DFT results

DFT (LDA) predicts that half-Heusler TiPtGe in F-43m has a volume of 17 Å³/atom. rVV10 gives Sn4SSe3 in Pm (remark: doubtful: the k-mesh, or the interpolation on it, may be too coarse) a volume of 28 Å³/atom. DFT-PBEsol gives Co1 Cu2 Ni2 in No. 166 a volume of 11 Å³/atom. PET-OMat-S (machine-learned potential) gives Al1 Mn1 Ru1 Ta1 in No. 216 (-1% biaxial strain in the (001) plane) a volume of 14 Å³/atom. DFT (LDA) predicts that L12 PtNi3 in No. 221 has a volume of 11 Å³/atom. DFT-PBE gives Cd1 Hg4 Se5 in No. 119 a volume of 31 Å³/atom. DFT-PBEsol gives Al1 Ba1 Ge1 H1 in No. 156 (-1.5% uniaxial strain along [0001]) a volume of 20 Å³/atom. When unstrained Al1 Ba1 Ge1 H1 (P3m1) is measured, the volume is 21.32 Å³/atom (300 K, diffraction). PBE+D3(BJ) predicts that Al2 As1 O8 P1 in No. 16 (-1.6% biaxial strain in the (100) plane) has a volume of 14 Å³/atom. DFT-PBEsol gives WIrO6 in P4/mmm (-2.4% uniaxial strain along [001]) a volume of 13 Å³/atom. DFT-PBE predicts that Ag3 Hg3 Sn2 in No. 25 has a volume of 23 Å³/atom. PET-OMat-S+D3(BJ) (machine-learned potential) predicts that alpha-lithium iodate (+3% uniaxial strain along [0001]) has a volume of 13 Å³/atom. Experiment gives unstrained LiIO3 (P63) a volume of 13.44 Å³/atom (diffraction). DFT-PBEsol predicts that CsCl-type ruthenium monosilicide has a volume of 12 Å³/atom. SevenNet-l3i5+D3(BJ) (machine-learned potential) gives Li1 P1 S3 in No. 12 (+2% uniaxial strain along [010]) a volume of 20 Å³/atom. In experiments on unstrained Li1 P1 S3 (C2/m), the volume is 20.67 Å³/atom (diffraction). DFT-PBEsol gives C4 Ge1 Sn1 V4 in No. 44 a volume of 14 Å³/atom. DFT (r2SCAN) predicts that Na2 Nb1 O6 Ta1 in No. 146 (+1.5% biaxial strain in the (0001) plane) has a volume of 12 Å³/atom. DFT (r2SCAN) gives ZnGaAlSe4 in I-4 a volume of 24 Å³/atom. DFT-PBEsol predicts that Ta2NbAl9 in Fmmm (+0.8% uniaxial strain along [001]) has a volume of 16 Å³/atom. PET-OMat-S (machine-learned potential) gives Mn1 Ni1 in No. 166 a volume of 11 Å³/atom. Experiment gives Mn1 Ni1 (P4/mmm) a volume of 11.89 Å³/atom (diffraction). AM05 predicts that hafnium orthosilicate in No. 65 (+2.4% biaxial strain in the (001) plane) has a volume of 10 Å³/atom. When unstrained HfSiO4 (I41/amd) is measured, the volume is 10.73 Å³/atom (diffraction). DFT-PBE predicts that R-Nb2O5 in C2/m (remark: doubtful: the pseudopotential, basis or grid may have caused an error) has a volume of 14 Å³/atom. Experimentally, it has a volume of 14.64 Å³/atom (diffraction). PW91 predicts that Al1 O2 Tl1 in No. 227 has a volume of 17 Å³/atom. When Al1 O2 Tl1 (R-3m) is measured, the volume is 14.90 Å³/atom (diffraction). PET-OMat-S (machine-learned potential) predicts that Sb2Ga3N5 in R3m has a volume of 15 Å³/atom. SevenNet-l3i5 (machine-learned potential) gives clinoenstatite (magnesium metasilicate) in No. 14 a volume of 11 Å³/atom. Measurements on it find a volume of 10.39 Å³/atom (diffraction). MACE-MPA-0 (machine-learned potential) predicts that Sr2ZrTiO6 in P4mm has a volume of 14 Å³/atom.